HISS predicts that CoBaO₃ (Cmcm, #63) has a calculated band gap of 3.02 eV.
HSE06@PBE gives KCNS(010) surface (Pbcm, #57) (9.9 Å film) a calculated smallest direct gap of 5.306 eV.
r²SCAN+D3(BJ) gives neutral antisite Zn on the Pd sublattice (Zn_Pd) in Zn₃Pd (I4/mmm, #139) (36-atom cell, Zn-rich) a formation energy of 0.03 eV.
SevenNet-0 (machine-learned potential) predicts that Al₃Ni₃Co₂ (Amm2, #38) (remark: doubtful: it relaxed to a cell whose proportions differ from the given one's by over 8%) has a bulk modulus of 159 GPa.
rev-vdW-DF2 predicts that As₃Se₄ (R-3m, #166) has a volume of 23.2 Å³/atom.
PBEsol+D3 predicts that BiCaO₃ (R-3, #148) has a formation energy of -2.04 eV/atom.
HSE06 hybrid DFT gives the neutral Hf vacancy (V_Hf) in ZrHfC (P3m1, #156) (27-atom cell, from the pure elements) (remark: doubtful: it includes the strain energy of another functional's geometry) a formation energy of 4.98 eV.
PET-MAD-S 1.6 (machine-learned potential) predicts that CuRh₃(11-20) surface (P-6m2, #187) (4.0 Å film) has a surface energy of 2.35 J/m2.
vdW-DF-cx predicts that the neutral Mo vacancy (V_Mo) (next to 6 S) in Mo₃TiS₆Se₂ (Pmm2, #25) (24-atom cell, from the pure elements) (remark: doubtful: it includes the strain energy of another functional's geometry) has a formation energy of 4.51 eV.
r²SCAN+D3(BJ)+SOC gives Ga₄Pd₈Y (C2/m, #12) a density of states within about 0.4 eV of the Fermi level of 0.390 states/eV per atom.
DFT (PBEsol) predicts that the (100) surface of CsNaPo (P4/nmm) (8.0 Å film) has an ionization energy of 3.80 eV.
DFT (PBEsol) gives ordered Mo₀.₅W₀.₅Pt₂Si₃ (Pm, #6) a density of states within about 0.4 eV of the Fermi level of 0.213 states/eV per atom and an energy of mixing from MoPt2Si3 and WPt2Si3 in the Pmc21 structure of -0.533 meV/atom.
PET-OMAD-S (machine-learned potential) predicts that Al₆CuPt₃ (P3m1, #156) (remark: without LO-TO splitting) has a highest zone-center phonon frequency of 377 cm-1.
HSE06 hybrid DFT predicts that the (111) surface of RhNi3 (Pm-3m) (4.1 Å film) has a calculated band gap of 0.00 eV.
DFT (PBEsol) predicts that AlCo₂Tb₂ (Immm, #71) has a density of states within about 0.2 eV of the Fermi level of 3.139 states/eV per atom, a spin polarisation near the Fermi level of -77.26 % and a largest spin moment on one atom of 5.933 μB. Measurements on it find an ordered moment of 8.86 μB (for Tb, give or take 0.15, at 2 K, by neutron diffraction, on a polycrystal).
DFT (PBEsol) gives the neutral O vacancy (V_O) (site 3 of 4) in Gd₂Si₂O₇ (P2₁/c, #14) (44-atom cell, from the pure elements) a formation energy of 5.96 eV.
MACE-MPA-0 (machine-learned potential) gives GaAl₃CoRuSc₃ (P-6, #174) an elastic Debye temperature of 442.5 K.
WC predicts that Te substituting for Se in CsHSe (R3m) (1 in 16) (remark: doubtful: it includes the strain energy of another functional's geometry) has a substitution energy of 0.64 eV.
MACE-MPA-0 (machine-learned potential) predicts that the neutral Sn vacancy (V_Sn) in HfSnK₂Se₄ (P2/m, #10) (32-atom cell, from the pure elements) has a formation energy of 0.95 eV.
BEEF-vdW predicts that AgInSn (R3m) has a calculated band gap of 0.00 eV.
DFT (PBEsol) predicts that RuV₇(100) surface (I4/mmm, #139) (4.2 Å film) has a work function of 4.71 eV.
r2SCAN meta-GGA gives MnKCl₃(100) surface (P4/mbm, #127) (6.9 Å film) (remark: not the ground state) a net magnetic moment of 1.00 μB/atom.
AM05 gives RuMgO₄(001) surface (P2/c, #13) (5.0 Å film) a work function of 5.41 eV.
HSE06 hybrid DFT gives the (100) surface of BaRuZnP (P4/nmm) (5.9 Å film) (remark: doubtful: it includes the strain energy of another functional's geometry) a surface energy of 0.97 J/m2.